r²SCAN gives the point defect Zn(Ag) in TiAg2Al9 [#123] (substituted fraction x = 1/8) a lattice constant a of 3.964 Å, a lattice constant c of 12.32 Å, a mean distance from the doped site to its 12 nearest neighbours of 2.821 Å and a change in volume per atom of -0.424 %. r²SCAN predicts that vanadium on the ruthenium site in Ru2Al3 [#139] (substituted fraction x = 1/10) has a lattice constant a of 3.082 Å, a lattice constant c of 14.39 Å, a mean distance from the doped site to its 14 nearest neighbours of 2.809 Å and a change in volume per atom of 1.118 %. r²SCAN predicts that the point defect Cd(Pb) in PbO2 [#62] (dopant: Cd, 25%) has a lattice constant a of 8.076 Å, a lattice constant b of 3.522 Å, a lattice constant c of 5.512 Å, a mean distance from the doped site to its 7 nearest neighbours of 2.292 Å and a change in volume per atom of -2.042 %. r²SCAN predicts that Ga substituting for Zn in La2Zn2AsSbO2 [P4mm] (12.5% Ga) has a lattice constant a of 4.191 Å, a lattice constant c of 9.265 Å, a mean distance from the doped site to its 8 nearest neighbours of 2.834 Å and a change in volume per atom of 0.525 %. r²SCAN predicts that the point defect Ir(Ag) in tetragonal AgInS2 (substituted fraction x = 1/8) has a lattice constant a of 5.929 Å, a lattice constant c of 11.06 Å, a mean distance from the doped site to its 4 nearest neighbours of 2.316 Å and a change in volume per atom of -1.242 %. PBEsol gives NdPt [Cmcm] a lattice constant a of 3.885 Å, a lattice constant b of 10.85 Å, a lattice constant c of 4.341 Å, a density of 12.31 g/cm³, a mean distance to the nearest neighbour of 2.931 Å and a shortest distance between two atoms of 2.903 Å. Measurements on NdPt (Cmcm) find a = 3.846, b = 10.769, c = 4.542 Å (diffraction, on the paper's own axes). r²SCAN predicts that ordered Mg0.25Hg0.5Zn0.25S [#160] has a lattice constant a of 4.040 Å and a lattice constant c of 39.82 Å. r²SCAN gives Ti6CO2 [#58] a lattice constant a of 4.770 Å, a lattice constant b of 5.207 Å and a lattice constant c of 8.973 Å.